First-principles data

Formula, Space group, System, Theory, Remark, Result, experiment
C5Ta4W, R-3m, ε_biax = +1.5% in the (0001) plane, GGA-PBE, -, "near-Fermi-level density of states (DOS, window half-width ≈ 0.2 eV) 0.360 states/eV per atom; energy difference ΔE with respect to the unstrained lattice 8.636 meV per atom; average in-plane stress (σxx + σyy)/2 (tensile > 0) 8.504 GPa", -
Ni2Pd3PtSi3, Amm2, +2% uniaxial deformation along [001], GGA-PBEsol, -, "near-Fermi-level density of states (DOS, window half-width ≈ 0.2 eV) 0.210 states/eV per atom; energy difference ΔE with respect to the unstrained lattice 2.493 meV per atom; uniaxial stress (tension positive) 3.062 GPa", -
ordered Ta0.5Nb0.5C, R-3m, -, GGA-PBE, -, "near-Fermi-level density of states (DOS, window half-width ≈ 0.2 eV) 0.350 states/eV per atom; mean Fermi velocity ⟨vF⟩ 7.311 10⁵ m/s", -
IrMn6N2Ni, P4/mmm, -, r²SCAN, -, "near-Fermi-level density of states (DOS, window half-width ≈ 0.2 eV) 1.184 states/eV per atom", -
Mn3CuAs2, P4mm, "+3.6% uniaxial strain along [110], other dimensions held", LDA, -, "near-Fermi-level density of states (DOS, window half-width ≈ 0.2 eV) 0.692 states/eV per atom; spin polarisation near the Fermi level -18.06 %; largest atomic spin magnetic moment 3.546 μ_B", -
ordered AlP0.5Sb0.5, P4/mmm, at 3 gigapascals, GGA-PBE, -, "near-Fermi-level density of states (DOS, window half-width ≈ 0.2 eV) 0.506 states/eV per atom", -
body-centered tetragonal indium metal, -, -, r2SCAN+D3(BJ), -, "near-Fermi-level density of states (DOS, window half-width ≈ 0.2 eV) 0.410 states/eV per atom; mean Fermi velocity ⟨vF⟩ 16.22 10⁵ m/s", -
GST-124 (GeSb2Te4), R-3m, ε_biax = +2.4% in the (0001) plane, GGA-PBEsol, -, "near-Fermi-level density of states (DOS, window half-width ≈ 0.2 eV) 0.425 states/eV per atom; energy difference ΔE with respect to the unstrained lattice 5.992 meV per atom; average in-plane stress (σxx + σyy)/2 (tensile > 0) 1.062 GPa", -
fcc elemental tin, -, "+2.4% [111] uniaxial strain, lateral dimensions fixed", r²SCAN, -, "near-Fermi-level density of states (DOS, window half-width ≈ 0.2 eV) 0.507 states/eV per atom; mean Fermi velocity ⟨vF⟩ 15.72 10⁵ m/s", -
ordered FeS0.5Se0.5, P-6m2, -, GGA-PBEsol, -, "near-Fermi-level density of states (DOS, window half-width ≈ 0.2 eV) 1.021 states/eV per atom; mean Fermi velocity ⟨vF⟩ 2.483 10⁵ m/s", -
As2CdLaLi, Pmmm, at 5 gigapascals, vdW-DF-C09, -, "near-Fermi-level density of states (DOS, window half-width ≈ 0.2 eV) 0.256 states/eV per atom", -
N2NbZr, P4/mmm, "+2% [001] uniaxial strain, lateral dimensions fixed", GGA-PBEsol, -, "near-Fermi-level density of states (DOS, window half-width ≈ 0.2 eV) 0.438 states/eV per atom; uniaxial stress (tension positive) 11.41 GPa", -
CoNiPt2, Pmmm, -, GGA-PBEsol, -, "near-Fermi-level density of states (DOS, window half-width ≈ 0.2 eV) 1.177 states/eV per atom; mean Fermi velocity ⟨vF⟩ 3.151 10⁵ m/s; spin polarisation near the Fermi level -47.57 %; largest atomic spin magnetic moment 1.885 μ_B", -
Mn3Ga, Pm-3n, -0.5% uniaxial strain along [111], r²SCAN, -, "near-Fermi-level density of states (DOS, window half-width ≈ 0.2 eV) 0.430 states/eV per atom; spin polarisation near the Fermi level -12.39 %; largest atomic spin magnetic moment 3.761 μ_B", "unstrained Mn3Ga (I4/mmm): ordered moment = 2 μB (powder, for Mn, neutron diffraction)"
FeMnO6Sr2, Fm-3m, at 5 gigapascals, GGA-PBEsol, doubtful, "near-Fermi-level density of states (DOS, window half-width ≈ 0.2 eV) 0.322 states/eV per atom; spin polarisation near the Fermi level 41.62 %", -
Ag2AlMg, Fm-3m, fixed MgAg2Cd cell, r²SCAN, -, "near-Fermi-level density of states (DOS, window half-width ≈ 0.2 eV) 0.210 states/eV per atom; mean Fermi velocity ⟨vF⟩ 13.49 10⁵ m/s", -
C3NTa2W2, Fmm2, ε_biax = -1.5% in the (001) plane, rSCAN, -, "near-Fermi-level density of states (DOS, window half-width ≈ 0.2 eV) 0.358 states/eV per atom", -
O6SnSr2Ta, P4/mmm, at 4.5 gigapascals, LAK, doubtful, "near-Fermi-level density of states (DOS, window half-width ≈ 0.2 eV) 0.175 states/eV per atom", -
N3Ti2Zr, I4/mmm, ε_biax = +2% in the (001) plane, GGA-PBEsol, -, "near-Fermi-level density of states (DOS, window half-width ≈ 0.2 eV) 0.398 states/eV per atom; energy difference ΔE with respect to the unstrained lattice 15.93 meV per atom; average in-plane stress (σxx + σyy)/2 (tensile > 0) 11.88 GPa", -
O4TaTi, Cmmm, -, revPBE, -, "near-Fermi-level density of states (DOS, window half-width ≈ 0.2 eV) 0.515 states/eV per atom; spin polarisation near the Fermi level 68.28 %; largest atomic spin magnetic moment 0.576 μ_B", -
Mo2RuW, Fm-3m, fixed NbWMo2 cell, GGA-PBE, -, "near-Fermi-level density of states (DOS, window half-width ≈ 0.2 eV) 1.434 states/eV per atom; mean Fermi velocity ⟨vF⟩ 3.303 10⁵ m/s; isotropic shear modulus μ (Hill approximation) 70.57 GPa; Young's modulus (Voigt–Reuss–Hill average) 190.9 GPa; elastic tensor component C11 290.6 GPa; elastic tensor component C12 177.6 GPa", -
silver copper selenide (AgCuSe), P4/nmm, -, GGA-PBE, doubtful, "near-Fermi-level density of states (DOS, window half-width ≈ 0.2 eV) 0.093 states/eV per atom", -
PdSn, Pnma, "+1% biaxial strain in (010), no Poisson relaxation", RPBE, -, "near-Fermi-level density of states (DOS, window half-width ≈ 0.2 eV) 0.282 states/eV per atom; energy difference ΔE with respect to the unstrained lattice 2.362 meV per atom; average in-plane stress (σxx + σyy)/2 (tensile > 0) 1.618 GPa", -
RuBr3, P63/mcm, +2.4% biaxial strain in the (0001) plane, r2SCAN+D3(BJ), -, "near-Fermi-level density of states (DOS, window half-width ≈ 0.2 eV) 0.711 states/eV per atom; energy difference ΔE with respect to the unstrained lattice 2.229 meV per atom; average in-plane stress (σxx + σyy)/2 (tensile > 0) 0.630 GPa", -